formula; symmetry; system; functional; remark; result; expt.
Bi₂Sb₄Te₉; C2/m; two-dimensional crystal, 1 monolayer; PET-OMat-S+D3(BJ) (machine-learned potential); -; cleavage energy 0.39 J m-2; -
alpha-GeSe; Pnma; sheet, 3 layers; DFT (PBEsol); -; electron affinity 3.71 eV; GeSe (Pnma): electron affinity = 4.27 eV (ionisation energy less the band gap)
(001) Ti₂NbN₃ surface; I4/mmm; film thickness 12.8 Å; r2SCAN+rVV10; -; density of states within about 0.2 eV of the Fermi energy 0.480 states/eV per atom; -
(010) MoPt2-type VNi₂ surface; -; film thickness 7.1 Å; DFT (PBE); -; E_surf 2.81 J m-2; -
Ti₄AlSi₃; I4/mmm; arsenic substitutional on silicon (next to 4 Si and 8 Ti), As doping level: 8.33%; DFT (r2SCAN); -; density of states within about 0.4 eV of the Fermi energy 0.579 states/eV per atom; -
Zr3Si3N8; R3; -; mBJ; -; "calculated largest energy gap near the Fermi level 3.225 eV; calculated HOMO-LUMO gap 3.225 eV"; -
SbAsO₄; P2₁/m; two-dimensional crystal, 1 monolayer; rev-vdW-DF2; -; ionisation energy 6.92 eV; -
AlP; Cmc21; -; PET-OMat-S (machine-learned potential); -; cell volume per atom 20.9 Å³/atom; -
4H-SiC; -; phosphorus substitutional on silicon (site 2 of 2), 1 out of 16; DFT (PBE); -; "lattice parameter a 3.093 Å; c-axis length 10.08 Å; average distance from the dopant site to its 4 nearest neighbors 1.844 Å; per-atom volume change ΔV/V0 -0.517 %"; -
Ge3Si; C2/m; (100) surface, 13.0 Å film, hydrogen-capped; DFT (PBEsol); -; excess energy per unit surface area vs. the bulk and free H₂ molecules 0.317 J m-2; -
BiTeI; P3m1; two-dimensional crystal, number of layers: 2; DFT-LDA; -; calculated Eg 1.14 eV; bulk BiTeI (P3m1): optical gap = 0.39 eV (295 K, absorption)
TiCo; P4/mmm; -; MEAM (force field); -; compression modulus 176 GPa; TiCo (Pm-3m): bulk modulus = 154 GPa
(010) GeSi₂C₂Sn surface; Cm; film thickness 5.2 Å; DFT (r2SCAN); doubtful: it includes the strain energy of another functional's geometry; E_surf 1.50 J m-2; -
ScInN2; P4/mmm; (110) surface, 4.6 Å film; rSCAN; -; calculated direct band gap 0.872 eV; -
Ca₄MgPb₃Ge₄; P4̄3m; -; DFT (PBE); -; formation energy from the elements -0.29 eV/atom; -
InGaSe₂; R3m; -; PET-OMAD-S+D3(BJ) (machine-learned potential); without LO-TO splitting; maximum zone-center phonon frequency (no LO-TO splitting) 266 cm^-1; -